Calculated properties

With r2SCAN, we obtain for WO3 (#63) a lowest ω_opt(Γ) (< 0 if imaginary) of 71.44 1/cm.

Calculations on Mn2FeNi9 (#123) with SevenNet-0 (machine-learned potential) yield a C44 of 76.33 GPa.

In experiments on Nb2O5 (phase not stated), the density is 4.6 g/cm³ (given as specific gravity). With LDA, we obtain for Nb2O5 (#139) a crystallographic density D_x of 3.416 g/cm3, an average nearest-neighbor distance ⟨d_NN⟩ of 1.894 Å, a lattice parameter a of 5.196 Å, a lattice parameter c of 9.570 Å and an average Nb-site bond length (5 nearest neighbors) of 1.902 Å.

Calculations on wurtzite CdTe (#186) with optB86b-vdW (remark: doubtful: it includes the strain energy of another functional's geometry) yield an energy relative to the rock-salt phase of -92.93 meV/atom.

With PBEsol, we obtain for CoNi (#123) (+1.5% biaxial strain in the (001) plane, other dimensions held) (remark: doubtful) an E(ε) − E(0) of 6.912 meV/atom.

Calculations on Al3P2As (#21) (+1.6% biaxial strain in the (001) plane) with PBEsol yield a computed minimum vertical band gap of 1.210 eV.

Calculations on HfZrO4 (P-4m2) (-0.5% uniaxial strain along [001]) with PBE yield a computed VBM–CBM gap of 4.21 eV.

Experiment gives InP (F-43m) a volume of 25.27 Å³/atom (diffraction). With LDA, we obtain for rock-salt InP a volume per atom of 20.0 Å3/atom.

With PBE, we obtain for Hf2ZrC2N (I4mm) a volume per atom of 12.4 Å3/atom.

Calculations on rhombohedral AgBiSe2 (#166) (+1.2% uniaxial strain along [11-20]) with MACE-MPA-0 (machine-learned potential) yield an E(ε) − E(0) of 0.558 meV/atom and a tension-positive uniaxial stress of 0.593 GPa.

With PBEsol, we obtain for WNi (#123) an E_f of 0.05 eV atom⁻¹.

With BLYP, we obtain for CuZn3O4 (P3m1) a net magnetization of 0.02 μB/atom.

With PBEsol0, we obtain for Hf3TiO8 (#123) a computed VBM–CBM gap of 3.58 eV.

Calculations on SnSi7 (#156) (+2% biaxial strain in the (0001) plane) with r2SCAN yield a lattice parameter a of 4.008 Å, a lattice parameter c of 12.91 Å, a crystallographic density D_x of 2.915 g/cm3, an average nearest-neighbor distance ⟨d_NN⟩ of 2.394 Å, a distance from silicon to the closest atom in its first coordination shell of 2.355 Å and a maximum first-shell bond length around silicon of 2.594 Å.

With MACE-MPA-0 (machine-learned potential), we obtain for Zn2SiO4 (I4/mmm) a lowest ω_opt(Γ) (< 0 if imaginary) of -177.9 1/cm.

Calculations on PdNiSn2 (Pmc21) with r2SCAN yield a density of states within about 0.2 eV of the Fermi energy of 0.276 states/eV per atom.

Calculations on Mg2ZnO3 (#164) (+0.75% biaxial strain in the (0001) plane) with PBEsol yield a lattice parameter a of 3.019 Å, a lattice parameter c of 7.279 Å, a crystallographic density D_x of 4.682 g/cm3, an average nearest-neighbor distance ⟨d_NN⟩ of 2.114 Å, a distance from magnesium to the closest atom in its first coordination shell of 2.105 Å and a maximum first-shell bond length around magnesium of 2.122 Å.

Calculations on Bi4SSeTe4 (#12) (at 6 GPa) with HSE06 yield a computed minimum vertical band gap of 0.165 eV.

Calculations on Li6Se2ClI (#123) with MACE-MPA-0 (machine-learned potential) (remark: without LO-TO splitting) yield a highest-frequency Γ mode without LO–TO splitting of 540 1/cm.

With MACE-MPA-0 (machine-learned potential), we obtain for LaLuAl2O6 (P4/mmm) a volume per atom of 10.5 Å3/atom.

With PBEsol+D3, we obtain for AlBiO3 (#148) (+2.4% biaxial strain in the (0001) plane) (remark: doubtful: it relaxed to a cell whose proportions differ from the given one's by over 8%) an E(ε) − E(0) of 6.757 meV/atom and an avg. in-plane stress (+ = tension) of 3.393 GPa.

Calculations on TiNbCo4Al2 (Pmm2) (+2% uniaxial strain along [001]) with LDA yield a density of states within about 0.2 eV of the Fermi energy of 0.962 states/eV per atom.

Calculations on Cs2SnF6 (#225) with PET-MAD-S 1.6+D3(BJ) (machine-learned potential) yield a bulk elastic modulus of 19 GPa.

As measured, BaTiO3 (Pm-3m) has a volume of 13.61 Å³/atom (diffraction). With MACE-MPA-0 (machine-learned potential), we obtain for cubic BaTiO3 a volume per atom of 13.1 Å3/atom.

With PET-OMat-S (machine-learned potential), we obtain for LiAgSbNi3O8 (#160) a bulk elastic modulus of 113 GPa.

With PET-OMat-S (machine-learned potential), we obtain for KGeAsCl2 (#187) a G_H of 5.23 GPa, a Hill Young's modulus E_H of 14.42 GPa, a C11 of 25.64 GPa, a C12 of 20.87 GPa, a C13 of 9.41 GPa and a C33 of 51.25 GPa.

In experiments on SiO2 (P6222) at ambient pressure, the volume is 13.23 Å³/atom (diffraction). Calculations on SiO2 (P6222) (at 10 GPa) with PBE+D3(BJ) yield a volume per atom of 12.9 Å3/atom.

Calculations on Ga4As3Sb (#160) with PBEsol yield a volume per atom of 24.1 Å3/atom.

Calculations on MgZn3O4 (#166) with PBE yield a G_H of 67.63 GPa, a Hill Young's modulus E_H of 178.0 GPa, a C11 of 272.3 GPa, a C12 of 112.3 GPa and a C13 of 98.20 GPa.

With MACE-MPA-0 (machine-learned potential), we obtain for Mo2S3Te (#46) an E_f of -0.48 eV atom⁻¹.

Measurements on unstrained RbBr (Fm-3m) find a volume of 40.65 Å³/atom (diffraction). Calculations on rock-salt RbBr (#225) (+2% biaxial strain in the (001) plane) with PBE yield a volume per atom of 44.6 Å3/atom.

In experiments on unstrained AgAuS (petrovskaite), the density is 9.44 g/cm³ (X-ray density). With PBEsol, we obtain for AgAuS (Fddd) (-2.4% biaxial strain in the (001) plane) a lattice parameter a of 9.325 Å, a lattice parameter b of 9.746 Å, a lattice parameter c of 10.60 Å, a crystallographic density D_x of 9.288 g/cm3, an average nearest-neighbor distance ⟨d_NN⟩ of 2.421 Å and a distance from sulfur to the closest atom in its first coordination shell of 2.313 Å.